Simulation summary

[r2SCAN meta-GGA] VPt3 (Pm-3m, No. 221), +1% [111] uniaxial strain: average volume per atom = 14.9 A^3/atom; vs experimental value: unstrained VPt3 (Pm-3m): volume 14.59 Å³/atom (diffraction)
[DFT-LDA] BaCu2 (P6/mmm, No. 191): lowest zone-center optical phonon frequency (negative if imaginary) = 104.4 cm⁻¹
[HSE06+D3] ordered AuInSe1.5S0.5 (Pm, No. 6) (remark: without LO-TO splitting): highest phonon wavenumber at q = 0 (without LO–TO splitting) = 341 cm⁻¹
[optB88-vdW] CuPd2In (Fm-3m, No. 225): calculated energy band gap = 0.00 eV
[rVV10] ZrSn3S6Te2 (P3m1, No. 156): average volume per atom = 25.7 A^3/atom
[SevenNet-0+D3(BJ) (machine-learned potential)] H8PNF2 (F-43m, No. 216): average volume per atom = 6.5 A^3/atom
[r2SCAN meta-GGA] MgAg2Te2 (P-3m1, No. 164): formation energy from the elements = -0.43 eV per atom
[B3PW91] stannite-type Cu2ZnSnS4: calculated energy band gap = 1.53 eV